Calculated properties

formula; space group; case; theory; remark; result; experimental value
ZrCu2Sn; P63/mmc; -; HSE12s; -; DOS near EF (about ±0.2 eV) 0.169 states/eV per atom; -
NbW6Mo; P4/mmm, No. 123; point defect Sc_Nb, 1 out of 4; vdW-DF2; doubtful: it includes the strain energy of another functional's geometry; substitutional energy 0.39 eV; -
CaAg2Zn2; I4/mmm, No. 139; (1 0 0) surface plane, t_film = 4.1 Å; r2SCAN; -; "average nearest-neighbor distance 2.701 angstrom; slab thickness d between the centres of the outermost atoms 3.285 angstrom; separation of the closest pair of atoms 2.576 angstrom"; -
Ca6ZnGa; I4/mmm, No. 139; -; MACE-MPA-0 (machine-learned potential); -; V/N 33.3 Å³ per atom; -
AlB2-type ScB2; P6/mmm; Na substituting for Sc, 1 in 8; LAK; doubtful: it includes the strain energy of another functional's geometry; substitutional energy 3.77 eV; -
MgNi2Pd2Ag4; Immm; -; SevenNet-l3i5 (machine-learned potential); -; V/N 15.8 Å³ per atom; -
Zr3TaCr8; Cm, No. 8; point defect Mo_Zr (next to 12 Cr, 3 Ta and 1 Zr), 1 out of 9; r2SCAN+rVV10; -; substitutional energy 0.44 eV; -
RbMnBr3; P63/mmc; -; r2SCAN+rVV10; not the ground state; formation energy from the elements -1.76 eV atom⁻¹; -
ordered CdTe0.5Se0.5; P3m1, No. 156; -; HSE06; -; theoretical energy band gap 1.06 eV; -
L12 Fe3Pt; -; -; HSE12s; -; "DOS near EF (about ±0.4 eV) 0.678 states/eV per atom; spin polarization ratio near the Fermi energy -64.95 %; maximum atom-resolved spin moment 3.516 μ_B"; ordered moment = 2.7 μB (for Fe)
MgCdZnO3; C2/m; -; r2SCAN+rVV10; -; "theoretical maximum gap around the Fermi energy 1.238 eV; theoretical gap between the highest occupied and lowest unoccupied levels 1.238 eV"; -
ordered W0.25Mo0.75Se1.25Te0.75; Pm, No. 6; point defect Se_i[0], supercell size: 24 atoms, reference: pure elements; PET-OMat-S (machine-learned potential); doubtful: it includes the strain energy of another functional's geometry; formation energy E_f 2.68 eV; -